Simulation summary

Q: What does GGA-PBE give for CuLi₃F₆ [P2₁/c]?
A: The highest spin magnetic moment among all atomic sites is 1.065 μ_B and the relative energy vs. the Pna21 polymorph is 19.05 meV/atom.

Q: What does SCAN give for a sheet of GeBi2Te4 (+2% uniaxial strain along a shortest lattice vector)?
A: The hole conductivity effective mass (directional harmonic mean) is 0.528 m0.

Task: estimate the PW91 result for zinc-blende niobium nitride.
Answer: V/N 14 Å³ per atom
In experiments on NbN (Fm-3m), the volume is 10.50 Å³/atom (diffraction).

Task: estimate the PET-MAD-S 1.6 (machine-learned potential) result for Ti₂Hf₂CN₃ [R3̄m].
Answer: modulus of rigidity (Hill average) 165.0 GPa, VRH Young's modulus 402.7 GPa, elastic modulus C11 452.9 GPa, elastic modulus C12 134.0 GPa, elastic modulus C13 140.4 GPa and elastic modulus C33 425.0 GPa

Q: What does PET-OMat-S (machine-learned potential) give for Cu₂AgTi [Fm3̄m]?
A: The V/N is 14 Å³ per atom.

Task: estimate the GGA-PBE result for alumotantite (aluminum tantalate) (-3% biaxial strain in the (100) plane).
Answer: V/N 10 Å³ per atom
Measurements on unstrained AlTaO4 (Pbcn) find a volume of 10.06 Å³/atom (diffraction).

Task: estimate the LDA result for MoO3 [Pna21] (+0.75% shear strain between [001] and [010]).
Answer: CBM effective mass 0.47 m0

Q: What does GGA-PBE give for Cd8SSeTe6 [Pmm2] (+1% biaxial strain in the (100) plane)?
A: The a is 4.531 Å, the lattice parameter b is 18.49 Å, the lattice constant c is 6.500 Å, the density ρ is 5.415 g/cm3, the mean distance to the closest neighbouring atom is 2.755 Å and the shortest Se–neighbor distance in the first coordination shell is 2.713 Å.

Task: estimate the AM05 result for ordered Na₂S₀.₅Se₀.₅ [P4/mmm] (+2% biaxial strain in the (001) plane, other dimensions held).
Answer: CBM effective mass 0.26 m0

Q: What does LDA give for beta-GaS [P63/mmc] (+3% biaxial strain in the (0001) plane)?
A: The total energy per atom referenced to zero strain is 16.30 meV/atom and the average of the two in-plane principal stresses (tension taken as positive) is 4.002 GPa.

Task: estimate the GGA-PBEsol result for Ga₂In₄P₃As₃ [Cm] (-0.75% uniaxial strain along [001]).
Answer: a 18.10 Å, lattice parameter b 4.114 Å, lattice constant c 8.202 Å, density ρ 5.115 g/cm3, mean distance to the closest neighbouring atom 2.487 Å and shortest P–neighbor distance in the first coordination shell 2.413 Å

Task: estimate the GGA-PBE result for Au2PbP2 [Cmcm] (-0.75% biaxial strain in the (010) plane).
Answer: V/N 21 Å³ per atom
In experiments on unstrained Au2PbP2 (Cmcm), the volume is 20.64 Å³/atom (diffraction).

Q: What does r²SCAN give for PbSiP₂ [P3m1]?
A: The theoretical E_g^dir is 1.270 eV.

Task: estimate the GGA-PBEsol result for ordered Zr₀.₅Hf₀.₅N [P4/mmm] (on the lattice of ZrTiN2).
Answer: mean distance to the closest neighbouring atom 2.199 Å and average distance from the Hf site to its 6 nearest neighbors 2.203 Å

Task: estimate the PBE+U result for VGaSr₃O₇ [I4mm].
Answer: net magnetization 0.0 Bohr magnetons per atom

Q: What does GGA-PBE give for ScKPBr [R3m]?
A: The CBM effective mass is 1.43 m0.

Q: What does RPBE give for Sn₂LaNaO₆ [Fm3̄m]?
A: The theoretical band gap is 1.5 eV.

Task: estimate the LDA result for FeTeS [P2₁/c] (+2% uniaxial strain along [010]) (remark: doubtful).
Answer: D(E) averaged from about 0.4 eV below to about 0.4 eV above E_F 0.588 states/eV per atom

Q: What does GGA-PBEsol give for MgMnO2 [P3m1]?
A: The V/N is 13 Å³ per atom.

Q: What does r²SCAN give for Cd₂PbSeTe₂ [Imm2]?
A: The theoretical E_g^dir is 1.423 eV.

Task: estimate the GGA-PBE result for SnTiBa₂O₆ [P4/mmm] (remark: doubtful).
Answer: CBM effective mass 0.41 m0

Task: estimate the GGA-PBEsol result for LiBiO₃ (lithium bismuthate) [R3̄c] (remark: doubtful: it includes the strain energy of another functional's geometry).
Answer: formation energy per atom -1.2 eV/atom

Task: estimate the MACE-MPA-0 (machine-learned potential) result for Ta2Nb3C2N3 [Amm2].
Answer: formation energy per atom -0.7 eV/atom

Task: estimate the r2SCAN+D3(BJ) result for a sheet of In3Ga5Se8 (+2% biaxial strain in its plane).
Answer: E_vac − E_CBM 4.0 eV